Computed values

[PBE+rVV10L] ordered Ba0.5Sr0.5O (#123), (110) facet, 8.2 Å film: E_vac − E_CBM = 1.37 eV
[GGA-PBE] Cu2Al3 (#164), (10-10) facet, 7.2 Å film (remark: doubtful: the k-mesh, or the interpolation on it, may be too coarse): average DOS within approximately ±0.2 eV of the Fermi level = 0.407 states/eV per atom
[vdW-DF-cx] ordered Mg0.8Zn0.2S (#12), (100) facet, 21.2 Å film (remark: doubtful: it includes the strain energy of another functional's geometry): γ_surf = 1.52 J/m²
[r2SCAN+SOC] NbWO4 (#187), antimony dopant on a niobium site (Sb_Nb), 1 in 4: average DOS within approximately ±0.4 eV of the Fermi level = 0.257 states/eV per atom
[GGA-PBE] AuCrS2 (R-3m), neutral Au vacancy, 28-atom cell: cell spin magnetic moment = 20 Bohr magnetons, maximum spin magnetic moment on a single atom = 2.831 Bohr magnetons
[PET-OMat-S (machine-learned potential)] WNbSe3Te (#156), neutral niobium vacancy (V_Nb), 24-atom cell, from the pure elements (remark: doubtful: it includes the strain energy of another functional's geometry): formation energy = 4.20 eV
[GGA-PBE] Sc2O3 (#167), (0001) facet, 9.4 Å film: ionisation energy = 8.02 eV
[GGA-PBEsol] w-AlN, neutral nitrogen vacancy (V_N), 36-atom cell: maximum spin magnetic moment on a single atom = 0.039 Bohr magnetons
[WC] PbSb2O6 (P-31m), (11-20) surface, 5.4 Å film (remark: doubtful: it includes the strain energy of another functional's geometry): γ_surf = 0.98 J/m²
[SCAN] Ga2AlPAs2 (#8), (010) facet, 4.0 Å film: E_vac − E_CBM = 3.65 eV
[r2SCAN+D3(BJ)] 4H-PbI2 (#186), ultrathin sheet, 3 layers: calculated minimum direct band gap = 2.795 eV; vs measured: PbI2 (P63mc): optical gap 2.58 eV (nanostructure, 3 layers, 3 nm, 4 K, exciton photoluminescence peak wavelength)
[PW91] CoCu (#187), (11-20) facet, 7.4 Å film (remark: doubtful: it includes the strain energy of another functional's geometry): γ_surf = 1.91 J/m²
[PBE0] ordered Sc0.5In0.5N (#123), (110) facet, 6.8 Å film (remark: doubtful: the step to a band edge, which was taken from another method's bands, may not hold here): calculated minimum direct band gap = 2.139 eV
[GGA-PBEsol] CaNiZnP2 (#119), neutral hydrogen interstitial (H_i), 25-atom cell, from the pure elements: formation energy = 0.64 eV
[rev-vdW-DF2] V2NbC3 (#164), tungsten dopant on a vanadium site (W_V), 25% W: average DOS within approximately ±0.4 eV of the Fermi level = 0.492 states/eV per atom
[GGA-PBEsol] KY2CuS4 (#63): length of lattice vector a = 3.900 angstrom, unit-cell edge length b = 13.32 angstrom, c = 13.51 angstrom; vs measured: a = 3.947, b = 13.345, c = 13.668 Å (diffraction, on the paper's own axes)
[GGA-PBE] Ni2GeSi (Pmn21), (100) surface, 10.2 Å film: average nearest-neighbor distance ⟨d_NN⟩ = 2.300 angstrom, film thickness t from the outermost nuclear positions = 8.620 angstrom, minimum interatomic distance = 2.239 angstrom
[GGA-PBE] MgNiH3 (#221): average DOS within approximately ±0.4 eV of the Fermi level = 0.124 states/eV per atom
[SevenNet-0 (machine-learned potential)] GeSb2S2Te2 (R3m) (remark: doubtful: it includes the strain energy of another functional's geometry): ΔE_f = -0.16 eV atom⁻¹
[GGA-PBE] ordered Hf0.5Zr0.5Se2 (#119), (100) facet, 7.9 Å film: E_vac − E_CBM = 4.98 eV
[r²SCAN] Al2O3 (R-3), neutral O vacancy, 40-atom cell, Al-rich: formation energy = 1.90 eV
[GGA-PBEsol] ordered SnS1.5Se0.5 (#166): length of lattice vector a = 7.469 angstrom, c = 17.86 angstrom, mass density = 4.763 g cm⁻³, average nearest-neighbor distance ⟨d_NN⟩ = 2.597 angstrom, mean nearest-neighbour (NN) distance of selenium for a coordination number of 3 = 2.696 angstrom
[MACE-MPA-0+D3(BJ) (machine-learned potential)] CuP2 (#14), (001) facet, 3.5 Å film: γ_surf = 1.11 J/m²
[r²SCAN] Ca2CuO2Cl2 (#139), (100) facet, 3.8 Å film (remark: doubtful: it includes the strain energy of another functional's geometry): γ_surf = 0.68 J/m²